First-principles data

Q: What does r2SCAN meta-GGA give for Li2AgH2 in #139?
A: The V/N is 10.0 A^3/atom.

Q: What does r2SCAN+rVV10 give for Li2Hg2Te3 in #44?
A: The V/N is 31.3 A^3/atom.

Task: estimate the r2SCAN meta-GGA result for CeRuBN in P4/nmm.
Answer: V/N 13.4 A^3/atom

Task: estimate the r2SCAN+rVV10 result for NaSrPt2 in #187.
Answer: V/N 25.4 A^3/atom

Q: What does r2SCAN meta-GGA give for KYO2 in #194?
A: The V/N is 16.0 A^3/atom.

Q: What does r2SCAN meta-GGA give for Ti4MoC5 in #166?
A: The V/N is 10.2 A^3/atom.

Task: estimate the r2SCAN meta-GGA result for Li9Sr2Cu2N5 in #65.
Answer: V/N 13.1 A^3/atom

Q: What does r2SCAN meta-GGA give for Sr2ZnBeF8 in #4?
A: The V/N is 13.7 A^3/atom.

Task: estimate the r2SCAN+rVV10 result for Cs2PdICl5 in #107.
Answer: V/N 30.5 A^3/atom

Q: What does r2SCAN meta-GGA give for Cs2Cr2O7 in Cm?
A: The V/N is 19.6 A^3/atom.

Q: What does r2SCAN+D4 give for WC-type ZrTe?
A: The V/N is 24.1 A^3/atom.
In the lab, ZrTe (P-6m2) shows a volume of 23.68 Å³/atom (diffraction).

Q: What does r2SCAN+rVV10 give for CsCuTiSe3 in #36?
A: The V/N is 25.3 A^3/atom.

Q: What does r2SCAN+rVV10 give for Rb2AuScI6 in #225?
A: The V/N is 39.6 A^3/atom.

Q: What does DFT (PBEsol) give for RhCuBe2 in #225?
A: The V/N is 9.9 A^3/atom.

Task: estimate the DFT (PBEsol) result for SiP in #225.
Answer: V/N 15.0 A^3/atom
Experimentally, SiP (Cmc21) has a volume of 20.64 Å³/atom (293 K, diffraction).

Q: What does r2SCAN meta-GGA give for Sn3SeS2 in #198?
A: The V/N is 28.1 A^3/atom.